Crystal & Space group & Case & measured & Method & V/N [A^3/atom] \\
\hline
CaPt2AlGa & P4/nmm & - & - & MS-B86bl & 18.6 \\
Al4BPSb4 & No. 160 & - & - & r2SCAN & 25.4 \\
AlHfO6Ta & No. 102 & - & - & MACE-MPA-0 (machine-learned potential) & 11.3 \\
Al2Mo2Ti & No. 127 & - & - & PET-OMat-S (machine-learned potential) & 15.7 \\
AsCoS & No. 14 & - & AsCoS (Pca21): volume = 14.51 Å³/atom (diffraction) & PET-OMat-S (machine-learned potential) & 15.0 \\
Mo4AuGeC2 & P-6m2 & -0.8% uniaxial strain along [11-20] & - & PET-OMAD-S (machine-learned potential) & 13.3 \\
C2I4O2Pt2 & No. 15 & at 4 GPa & - & HSE06+D3 & 23.7 \\
ordered LaSb0.8As0.2 & No. 71 & - & - & r2SCAN & 34.2 \\
MgAl2GeO6 & P-3m1 & - & - & r2SCAN+D3(BJ) & 10.4 \\
C6H8N8O8 & C2/m & at 3 GPa & C6H8N8O8 (C2/m) at ambient pressure: volume = 9.69 Å³/atom (294 K, diffraction) & PET-OMAD-S+D3(BJ) (machine-learned potential) & 8.4 \\
Mg2SeTe3Zn2 & No. 156 & - & - & PBEsol & 28.8 \\
AgCuGa2Se4 & No. 42 & - & - & PET-OMAD-S (machine-learned potential) & 22.9 \\